Calculated properties

Within r2SCAN, magnesium aluminium oxide spinel (Fd-3m, #227) is found to have a formation energy of -3.3 eV per atom. Experimentally, it has a formation enthalpy of -2312.9 kJ/mol (cubic, 298 K).

monocalcium ferrite (Pnma, #62) was studied in r2SCAN+U, where its bulk modulus equals 179 GPa. Experiment gives it a bulk modulus of 181 GPa (synchrotron powder diffraction in a diamond anvil cell).

Within r2SCAN, BaZnSi (P4/nmm, #129) is found to have a formation energy of -0.4 eV per atom.

PmPd2Cu3 (Imm2) was studied in r2SCAN, where its volume equals 16 Å³ per atom.

tetragonal bismuth(III) oxychloride was studied in optB86b-vdW, where its density equals 7.68 g/cm³ and its energy above competing phases equals -123 meV/atom. Measurements on it find a density of 7.72 g/cm³ (288 K).

Within r2SCAN+rVV10, KHSiO3 (Cmce) is found to have a volume of 13 Å³ per atom. As measured, KHSiO3 (Cmce) has a volume of 13.10 Å³/atom (diffraction).

Within r2SCAN+rVV10, CsTaS5 (P21) is found to have a volume of 30 Å³ per atom.

Within PBEsol+DMFT at 600 K, paramagnetic, Li4CoTiO6 (C2/m) is found to have a largest instantaneous local moment along one axis by DMFT of 1.56 μB, a paramagnet's largest lasting local moment along one axis by DMFT of 1.0 μB and a gap of the paramagnet by DMFT of 0.3 eV.

Within r2SCAN, MnU2N3 (Immm, #71) is found to have a largest atomic moment of 2.30 μB, a magnetisation of 0.23 T and a size of the spin polarisation at Fermi level of 71 %.

Zn(OH)2·3H2O (C2, #5) was studied in r2SCAN+rVV10, where its magnetic moment equals 0.0 μB per atom.

Within r2SCAN+U+rVV10 fit to orders, mean field, K2CrCl4 (Cmce) is found to have a mean-field Curie temperature by the fit to orders of 376 K.

Within r2SCAN+U, Sr2CoO4 (C2/m, #12) is found to have a lead of parallel spins over the best other order of -30 meV per magnetic atom.

Within r2SCAN+U, rhombohedral lanthanum cobaltate (ISPIN = 1) is found to have a bulk modulus of 204 GPa. In the lab, LaCoO3 (R-3c) shows a bulk modulus of 122 GPa (295 K, lattice parameters under high pressure).

YBiTe3 (P21/m, #11) was studied in r2SCAN+rVV10, where its formation energy equals -0.9 eV per atom.

MgBe4B3 (P4/mmm, #123) was studied in r2SCAN, where its bulk modulus equals 139 GPa.

Ba2H3I (P-3m1, #164) was studied in HSE06, where its calculated band gap equals 3.1 eV.

Tl2Ca2Se3 (R-3m) was studied in PBE, where its calculated least direct gap equals 1.48 eV.

Within r2SCAN+rVV10, BaPbBi2 (P4/mmm, #123) is found to have a density of 9.50 g/cm³, an energy above competing phases of 61 meV/atom, a cohesive energy of 3.16 eV/atom and a states at Fermi level of 0.64 per eV per atom.

FeIrSeCl5 (P-1, #2) was studied in r2SCAN+U+rVV10, where its calculated band gap equals 0.6 eV.

Within r2SCAN0, caesium iodate (R3m, #160) is found to have a magnetic moment of 0.0 μB per atom.

Within r2SCAN, Co5Se4 (P4mm) is found to have a magnetic moment of 0.0 μB per atom.

LiAl2B2 (P3m1, #156) was studied in PBE, where its density equals 2.26 g/cm³, its energy above competing phases equals 82 meV/atom, its cohesive energy equals 4.27 eV/atom and its states at Fermi level equals 0.29 per eV per atom.

Within r2SCAN, NpNi4Si (Cmmm, #65) is found to have a density of 10.32 g/cm³, a cohesive energy of 5.10 eV/atom and a states at Fermi level of 0.681 per eV per atom.

sodium yttrium oxide (C2/c, #15) was studied in HSE06, where its calculated band gap equals 6.0 eV.

Mg2CoMn3O8 (C2/m) was studied in r2SCAN, where its calculated least direct gap equals 0.61 eV.

Within r2SCAN+rVV10, Na2C6O (P-3m1, #164) is found to have a formation energy of -0.3 eV per atom.

Mn2Au (I4/mmm, #139) (transition: Néel) was studied in PBE force theorem, where its Curie-Weiss temperature by the force theorem equals -1157 K, its magnon bandwidth by the force theorem equals 238 meV and its magnon speed by the force theorem equals 64.6 km/s.

sodium phosphanide (P21/m, #11) was studied in r2SCAN, where its density equals 1.51 g/cm³, its energy above competing phases equals 16 meV/atom and its cohesive energy equals 2.54 eV/atom.

TlRhF4 (C2/c, #15) was studied in r2SCAN, where its density equals 7.15 g/cm³ and its cohesive energy equals 3.74 eV/atom.

Within r2SCAN+rVV10 with independent particles and HSE06's gap, where absorption reaches 1 per μm, Hg2P2Se6 (C2/c, #15) (gap: HSE06, wavelength: 589, thickness: 500) (remark: by direct transitions alone, 0.15 eV above the indirect gap) is found to have a photon energy at which absorption reaches 1 per μm of 2.05 eV.

Within r2SCAN+U, FeTiF7 (I4122, #98) is found to have a magnetic moment of 0.0 μB per atom.

silicon(IV) oxide (I4/mmm, #139) was studied in r2SCAN, where its calculated least direct gap equals 6.42 eV. Experimentally, SiO2 (P42/mnm) has an optical gap of 8.75 eV (single crystal, 290 K, optical absorption threshold).